Calculated properties

We ran PBEsol+DMFT on YCo4Sn6 [I-42m, No. 121] and found that its maximum PM-phase persistent d-shell moment is 0.146 Bohr magnetons, its instantaneous d-shell moment (maximum over sites) is 1.359 Bohr magnetons and its quasiparticle mass enhancement 1/Z is 1.297.

We ran hybrid DFT (HSE06) on MgSc3Pd2 (110) [P4/mmm, No. 123] (11.9 Å film) and found that its calculated energy band gap is 0.0 eV.

We ran hybrid DFT (HSE06) on Fe4As3PSe4 [P1] and found that its CBM effective mass is 4.22 m_0.

When Ba2Ag3In6 (10-10) [P-62m, No. 189] (22.3 Å film) is calculated with DFT (r2SCAN), the average nearest-neighbor distance is 2.932 Å, the distance between the top and bottom atomic planes of the slab is 19.84 Å and the separation of the closest pair of atoms is 2.663 Å.

We ran DFT (r2SCAN) on a neutral Zn vacancy defect (Vac_Zn) in Hf2CuZn6 [P-3m1, No. 164] (27-atom cell, from the pure elements) and found that its energy of formation is 1.1 eV.

When a neutral La vacancy defect (Vac_La) (site 1 of 2) in NaLa2TaO6 [R3, No. 146] (30-atom cell) is calculated with DFT (r2SCAN) (remark: doubtful: the cell, or its vacuum, may be too small for this result), the maximum local spin moment is 0.969 Bohr magnetons.

We ran optB88-vdW on Au substituting for Cu in K2NaCuF6 [Fm-3m] (1 in 4) and found that its total spin moment per cell is 4 Bohr magnetons and its maximum local spin moment is 1.018 Bohr magnetons.

We ran PET-OMat-S (machine-learned potential) on K substituting for Ba in BaIrF6 [R-3m] (1 in 8) and found that its substitution energy is 3.9 eV.

We ran r²SCAN+D3(BJ) on Cu2Ge3O8 (100) [C2/m, No. 12] (14.4 Å film) (remark: not the ground state) and found that its CBM depth below vacuum is 5.9 eV.

We ran DFT (r2SCAN) on a substitutional Cu impurity at the Ir site (Cu_Ir) in MgTaIrZn [F-43m, No. 216] (1 in 8) and found that its unit-cell parameter a is 6.286 Å, its doped-site bond distance d_avg, averaged over the 8 nearest neighbours is 2.700 Å and its relative change in volume per atom is 0.011 %.

We ran DFT (r2SCAN) on Na6P2SbSe7 [Cm, No. 8] (middle pair) and found that its shortest Sb···Sb pair distance d_min is 5.102 Å.

When Sr4Pt2Pd [R-3m, No. 166] is calculated with HISS+SOC, the average volume per atom is 29 Å³/atom.

When stillwellite-type PbBPO5 is calculated with revTPSS (remark: doubtful: it includes the strain energy of another functional's geometry), the ΔEf is -2.1 eV/atom.

When I substituting for Se (next to 1 Ag, 2 Ga and 1 Mg) in MgAgGaSe3 [Cm] (16.7% I) is calculated with DFT (LDA), the calculated widest DOS gap near the Fermi level EF is 0.469 eV and the calculated energy separation between the highest filled and lowest empty states is 0.000 eV.

When a neutral O interstitial defect (O_i) in W2P3 [C2/m, No. 12] (30-atom cell, W-rich) is calculated with DFT-PBEsol, the energy of formation is 0.3 eV.

When Ga3Al2N3P2 (11-20) [R3m, No. 160] (6.8 Å film) is calculated with PET-MAD-S 1.6 (machine-learned potential), the specific surface energy is 0.7 J/m2.

When Ta4Ru [I4/m, No. 87] is calculated with mBEEF (remark: doubtful: it includes the strain energy of another functional's geometry), the ΔEf is -0.2 eV/atom.

When a substitutional Si impurity at the B site (Si_B) (site 2 of 2) in AlB2N3 [P-4m2, No. 115] (25% Si) is calculated with DFT (r2SCAN), the unit-cell parameter a is 2.784 Å, the unit-cell parameter c is 12.20 Å, the doped-site bond distance d_avg, averaged over the 4 nearest neighbours is 1.773 Å and the relative change in volume per atom is 8.469 %.

We ran DFT-PBEsol on MgLaIrGe2 (100) [I-4m2, No. 119] (6.2 Å film) and found that its electronic density of states near the Fermi level (within about 0.2 eV) is 0.752 states/eV per atom.

We ran DFT-PBEsol on a neutral Au-on-Te antisite (next to 1 Au) in BaLaAuTe3 [P21/m] (24-atom cell, from the pure elements) and found that its energy of formation is 2.2 eV.

When Cu2GeSe3 [Cmc21, No. 36] is calculated with rSCAN (remark: doubtful: it includes the strain energy of another functional's geometry), the ΔEf is -0.3 eV/atom. Experimentally, Cu2GeSe3 (Cc) has a formation enthalpy of -170 kJ/mol (at 298 K, by electromotive force measurements).

We ran DFT-PBEsol on MoFe4 (101) [I4/m, No. 87] (7.9 Å film) and found that its electronic density of states near the Fermi level (within about 0.2 eV) is 0.951 states/eV per atom, its spin polarization around the Fermi energy is -13.12 % and its maximum local spin moment is 2.529 Bohr magnetons.

When ordered Cd0.2Hg0.8S0.4Se0.6 [Cm, No. 8] is calculated with DFT (r2SCAN) (remark: doubtful), the ΔEf is -0.3 eV/atom.

We ran DFT-PBEsol on Sc4Ti2Zn7 [R3m, No. 160] and found that its average volume per atom is 17 Å³/atom.

We ran PET-OMat-S+D3(BJ) (machine-learned potential) on a neutral Hg antisite on the Mg site (Hg_Mg) in ordered Mg0.25Hg0.25Zn0.5Te [P3m1, No. 156] (32-atom cell, from the pure elements) and found that its energy of formation is 1.4 eV.

We ran CHGNet 0.3.0 (machine-learned potential) on MnSb2 (111) [Pa-3, No. 205] (7.5 Å film) and found that its specific surface energy is 0.4 J/m2.

We ran DFT-PBEsol on NbCoNiAl [F-43m, No. 216] and found that its incompressibility is 203 GPa.

We ran rev-vdW-DF2 on a 2D sheet of NbSe2Cl2 [P-1, No. 2] (2 layers) and found that its CBM effective mass is 2.32 m_0.

When antifluorite Mg2Ge is calculated with hybrid DFT (HSE06), the calculated widest DOS gap near the Fermi level EF is 0.541 eV and the calculated energy separation between the highest filled and lowest empty states is 0.541 eV. As measured, Mg2Ge (Fm-3m) has a band gap of 0.55 eV (polycrystal, thermal gap, extrapolated to 0 K).

We ran DFT (r2SCAN) on NbMnRuIr [F-43m, No. 216] (remark: without LO-TO splitting) and found that its highest phonon wavenumber at q = 0 (without LO–TO splitting) is 235 cm^-1.

We ran PBEsol+D3 on a neutral Li interstitial defect (Li_i) in As2SSe2 [P-1, No. 2] (50-atom cell) and found that its calculated widest DOS gap near the Fermi level EF is 0.226 eV and its calculated energy separation between the highest filled and lowest empty states is 0.000 eV. When undoped As2SSe2 (amorphous) is measured, the optical gap is 1.62 eV (298 K, photon energy where absorption coefficient is about 8 cm-1, optical transmission).

We ran SevenNet-0 (machine-learned potential) on a substitutional Pb impurity at the Tl site (Pb_Tl) in Pd3TlH [Pm-3m, No. 221] (1 in 7) and found that its substitution energy is -0.3 eV.